Calculated properties

With PBEsol, we obtain for sillimanite (Al2SiO5) in Pnma (+2% uniaxial strain along [001]) a computed VBM–CBM gap of 4.9 eV. Measurements on unstrained Al2SiO5 (Pnma) find a band gap of 9.1 eV (single crystal, XPS valence edge plus core-level electron energy loss onset).
Calculations on SiGe in P3m1 (+0.75% uniaxial strain along [0001]) with HSE06@PBE yield a computed VBM–CBM gap of 0.8 eV. In the lab, Si0.5Ge0.5 (alloy, amorphous) shows an optical gap of 1.45 eV (film, hydrogenated a-Si,Ge:H, about 50 at.% Ge, glow discharge, Tauc plot).
Calculations on a two-dimensional (2D) nanosheet of YLuCl₆ (+0.75% biaxial strain in its plane) with HSE06@PBE yield a computed VBM–CBM gap of 6.9 eV.
With PBE, we obtain for Ta₂O₅ in Pbam a computed VBM–CBM gap of 2.9 eV. When Ta2O5 (phase not stated) is measured, the band gap is 4.0 eV (approximate).
With optB88-vdW, we obtain for ScGaO₃ in Pnma (-0.75% uniaxial strain along [001]) a computed VBM–CBM gap of 4.1 eV.
With revTPSS, we obtain for Ru₂Ni₂CuAl₅ in P2/m (+1.2% uniaxial strain along [001]) a computed VBM–CBM gap of 0.0 eV.
With rev-vdW-DF2, we obtain for Pb₂MgS₂Se in P3̄m1 (+1% biaxial strain in the (0001) plane) a computed VBM–CBM gap of 0.6 eV.
Calculations on Lu₃GaO₆ in R3 (on the lattice of In3GaO6) with r2SCAN yield a computed VBM–CBM gap of 4.8 eV.
Calculations on Pb₄Zn₂SeTe₅ in Pm (-0.8% biaxial strain in the (010) plane) with HSE06@PBE yield a computed VBM–CBM gap of 0.9 eV.
With PBE, we obtain for Y₂ScInN₄ in R3m (-1.5% biaxial strain in the (0001) plane) a computed VBM–CBM gap of 0.7 eV.
Calculations on a two-dimensional (2D) nanosheet of HfPt₂SSe₅ (+2% uniaxial strain along a shortest lattice vector, other dimensions held) with PBE yield a computed VBM–CBM gap of 0.9 eV.
With r2SCAN+D3(BJ)-ATM, we obtain for WRuN₂ in P3m1 a computed VBM–CBM gap of 0.0 eV.
With GW (G0W0 from PBE), we obtain for calcite-type ScBO3 in R-3c (at 6 GPa) a computed VBM–CBM gap of 7.1 eV.
With PBE0@PBE, we obtain for ZrWO₅ in Pm a computed VBM–CBM gap of 3.0 eV.
With TASK, we obtain for stannite-type Ag₂ZnSnS₄ (-1.5% biaxial strain in the (110) plane) a computed VBM–CBM gap of 1.1 eV.
With PBE+D3, we obtain for Ge₂Si₉C in P3m1 (+0.8% biaxial strain in the (0001) plane) a computed VBM–CBM gap of 0.0 eV.
With GW (G0W0 from PBE), we obtain for cubic LaAlO3 in Pm-3m (-1.5% uniaxial strain along [110]) a computed VBM–CBM gap of 4.6 eV. In experiments on unstrained LaAlO3 (perovskite), the band gap is 5.6 eV (d-state bandgap).
With HSE06@PBE, we obtain for GaAl₃P₂As₂ in Pm (+1.6% uniaxial strain along [001]) a computed VBM–CBM gap of 1.9 eV.
With LDA, we obtain for TiO₂ in P4₂/nmc a computed VBM–CBM gap of 2.3 eV. In the lab, TiO2 (phase not stated) shows a band gap of 3.0 eV (298 K).
Calculations on CrSi₂ in P6₄22 with HSE06 yield a computed VBM–CBM gap of 1.4 eV. In experiments on it, the band gap is 0.35 eV.
Calculations on Ge₇Si₃ in R3m (+1.5% biaxial strain in the (0001) plane) with HSE06 yield a computed VBM–CBM gap of 0.8 eV.
With PBEsol, we obtain for TiPb₂C₃ in P3m1 a computed VBM–CBM gap of 0.0 eV.
Calculations on Cs2Se in P21/c with revPBE+D3(BJ) yield a computed VBM–CBM gap of 2.0 eV.
With PBE, we obtain for Ba₂Pd₄PAs₃ in P4mm (+2% biaxial strain in the (110) plane, other dimensions held) a computed VBM–CBM gap of 0.0 eV.
Calculations on Li₂MnFeO₄ in I4̄m2 with PBE yield a computed VBM–CBM gap of 0.0 eV.
Calculations on BaSrHfTiO6 in F-43m with HSE06 yield a computed VBM–CBM gap of 4.0 eV.
With HSE06@PBE, we obtain for MgGeO₂ in P4mm (at 1.5 GPa) a computed VBM–CBM gap of 2.2 eV.
Calculations on Ge5Si6C5 in Cm (at 12 GPa) with GFN1-xTB (tight binding) yield a computed VBM–CBM gap of 0.0 eV.
Calculations on CsPbClBr2 in P4/mmm (at 0.5 GPa) with HSE06 yield a computed VBM–CBM gap of 2.5 eV. Experimentally, CsPbClBr2 (alloy, Pnma) at ambient pressure has a band gap of 2.59 eV.
Calculations on zinc-blende InP (+3.6% shear strain between [110] and [001]) with GW (G0W0 from PBE) yield a computed VBM–CBM gap of 0.9 eV. Experiment gives unstrained InP (sphalerite, F-43m) a band gap of 1.35 eV (at Γ).
With rev-vdW-DF2, we obtain for SnGeO₂ in P4/nmm (-1.5% biaxial strain in the (001) plane) a computed VBM–CBM gap of 0.7 eV.
With PBE0, we obtain for AlIn5PAs5 in Pm a computed VBM–CBM gap of 1.4 eV.